Simulation summary

With GGA-PBE, we obtain for the (100) facet of Fe6AlAsN2 (I-42m, #121) (10.4 Å thin film) a magnetization M of 0.76 μB/atom.
With GGA-PBEsol, we obtain for the (110) facet of intermetallic Mn2CoNi (P4/mmm, #123) (6.1 Å thin film) a magnetization M of 2.08 μB/atom.
With GGA-PBEsol, we obtain for the (10-10) facet of intermetallic RuCo (P-3m1, #164) (6.9 Å thin film) a magnetization M of 0.85 μB/atom.
With GGA-PBEsol, we obtain for the (100) facet of thorium cobalt silicide ThCo2Si2 (I4/mmm, #139) (4.0 Å thin film) a magnetization M of 0.00 μB/atom.
With GGA-PBEsol, we obtain for the (0001) facet of intermetallic CrSn2 (P6_222, #180) (9.9 Å thin film) a magnetization M of 0.96 μB/atom.
Calculations on the (11-20) surface of NiAs-type CrSb (P63/mmc) (6.0 Å film) with GGA-PBEsol yield a magnetization M of 1.55 μB/atom.
Calculations on the (001) facet of intermetallic Co2Cu (P2/m, #10) (18.2 Å thin film) with GGA-PBEsol yield a magnetization M of 1.10 μB/atom.
Measurements on Fe0.3333Co0.3333Ni0.3333 (alloy, Fm-3m) find a saturation moment per atom of 1.7 μB (5 K, SQUID magnetometry). With GGA-PBEsol, we obtain for FeCoNi (I4mm) a magnetization M of 1.59 μB/atom.
Calculations on intermetallic FeMo2 (P-3m1, #164) with PW91 yield a magnetization M of 0.85 μB/atom.
With GGA-PBE, we obtain for K2ReICl5 (I4mm, #107) a magnetization M of 0.33 μB/atom.
Calculations on the iron bismuth selenide FeBi2Se4 (R-3m, #166) with DFT-LDA yield a magnetization M of 0.57 μB/atom.
With GGA-PBEsol, we obtain for the (001) surface of Fe (Fm-3m) (3.4 Å film) a magnetization M of 2.64 μB/atom.
Calculations on the titanium chromium telluride TiCrTe4 (C2/m, #12) with rev-vdW-DF2 yield a magnetization M of 0.42 μB/atom.
With r²SCAN+rVV10, we obtain for VOBr (Pmmn, #59) a magnetization M of 0.67 μB/atom.
Calculations on the (110) surface of Co2FeAl (Fm-3m) (4.0 Å film) with GGA-PBEsol yield a magnetization M of 1.18 μB/atom.
Calculations on the (110) facet of cobalt nickel silicide CoNiSi2 (Pmm2, #25) (6.5 Å thin film) with DFT-LDA yield a magnetization M of 0.00 μB/atom.